Simulation summary

La<sub>8</sub>LuSc<sub>5</sub>Al<sub>2</sub>O<sub>24</sub> in No. 2
functional: DFT-HSE06
calculated bandgap energy: 5.93 eV

SnO in Cmce
functional: DFT-HSE06
calculated bandgap energy: 2.11 eV
measured: SnO (P4/nmm): band gap 0.7 eV (indirect, approximate)

Ca<sub>3</sub>In<sub>2</sub>Si<sub>3</sub>O<sub>12</sub> in No. 230
functional: DFT-r2SCAN
calculated bandgap energy: 4.57 eV

Be<sub>2</sub>GeO<sub>4</sub> in No. 14
functional: DFT-HSE06
calculated bandgap energy: 6.39 eV

LaNiSb in F-43m
functional: DFT-HSE06
calculated bandgap energy: 0.68 eV

Cu<sub>2</sub>Ge<sub>2</sub>HI<sub>3</sub> in No. 156
functional: HSE06+D3
calculated bandgap energy: 0.97 eV

Bi<sub>4</sub>Te<sub>3</sub>S<sub>3</sub> in No. 160
functional: HSE06+D3
calculated bandgap energy: 0.56 eV
measured: Bi2Te1.5S1.5 (alloy, R-3m): band gap 0.2 eV (ARPES at 10-80 K)

NaPbMgInSe<sub>4</sub> in No. 74
functional: r2SCANh
calculated bandgap energy: 0.45 eV